Calculations on ZrTaSiGe [Pmmm] with PET-OMAD-S (machine-learned potential) yield a lowest q = 0 optical phonon frequency ν_opt (minus sign if imaginary) of -66.00 1/cm.
Calculations on cubic indium trifluoride [Pm3̄m, No. 221] with DFT-r2SCAN yield an atomic volume of 17.8 Å³ per atom. Measurements on InF3 (R-3c) find a volume of 15.19 Å³/atom (diffraction).
With rev-vdW-DF2, we obtain for trigonal Pb₃Si₃C₄Ge₂ [P3m1, No. 156] a density of states N(E) averaged over approximately EF ± 0.4 eV of 0.184 states/eV per atom.
Calculations on L12 FeNi₃ (uniaxially strained by +0.5% along [001]) with DFT-PBEsol (remark: doubtful) yield a Fermi-surface average of vF of 3.276 10⁵ m/s.
With DFT-PBE, we obtain for monoclinic Na₂MnSnTe₄ [Cm, No. 8] (+1.8% shear deformation between [010] and [100]) a density of states N(E) averaged over approximately EF ± 0.2 eV of 0.439 states/eV per atom, a near-EF spin polarization of 33.18 %, a largest atomic spin magnetic moment of 3.619 μ_B, a total energy per atom referenced to zero strain of 0.264 meV per atom and a τ of 0.155 GPa.
With HSE06@PBE, we obtain for a two-dimensional crystal of germanium(II) sulfide an ionisation energy of 4.84 eV.
With DFT-PBEsol, we obtain for monoclinic Ru₂FeNi [C2/m, No. 12] (-2.4% equibiaxial strain in (001)) a d_max from Fe to its first coordination shell of 2.626 Å and a relative change in the (001) interplanar spacing of 2.195 %.
Calculations on pyrochlore Sn₂Ta₂O₇ with DFT-PBEsol yield an atomic volume of 13.6 Å³ per atom. As measured, it has a volume of 13.04 Å³/atom (diffraction).
With DFT-PBEsol, we obtain for Ge7C5 [R3] a calculated energy band gap of 0.42 eV.
Calculations on a two-dimensional crystal of FeBiSbTe₄ with DFT-PBEsol yield an average nearest-neighbor distance of 2.888 Å, a thickness between the outermost atoms of 10.58 Å, an a-axis length of 4.148 Å and a mean bond length between the Fe site and its 6 nearest neighbours of 2.782 Å.
Calculations on trigonal InGa₃Te₄ [P3m1, No. 156] (under uniaxial strain of +2% in the [11̄00] direction, other dimensions fixed) with DFT (LDA) yield a calculated energy band gap of 0.00 eV.
Calculations on CSi3O8 [C2] with DFT-PBEsol yield a calculated energy band gap of 5.81 eV.
With DFT-PBE, we obtain for rock-salt YP [Fm-3m] a crystal density of 4.371 g/cm^3, an average nearest-neighbor distance of 2.834 Å, an a-axis length of 5.669 Å and a mean bond length between the Y site and its 6 nearest neighbours of 2.834 Å. Measurements on it find a density of 4.32 g/cm³ (X-ray) and a = 5.662 Å (diffraction).
With DFT-PBE, we obtain for a sheet of Hf3S4Se2 (+1.5% biaxial strain in its plane) (remark: doubtful) an electron effective mass of 0.44 mₑ.
Calculations on monoclinic TiSi₂O₆ [C2, No. 5] with DFT-PBE yield an a-axis length of 9.478 Å, a unit-cell edge length b of 5.058 Å, a unit-cell edge length c of 5.774 Å, a crystal density of 2.401 g/cm^3, an average nearest-neighbor distance of 1.653 Å and a conventional-cell β of 91.15 degrees.
Calculations on hexagonal TaZn₂ [P6₃/mmc, No. 194] with DFT-PBE (remark: doubtful) yield a density of states N(E) averaged over approximately EF ± 0.4 eV of 0.506 states/eV per atom.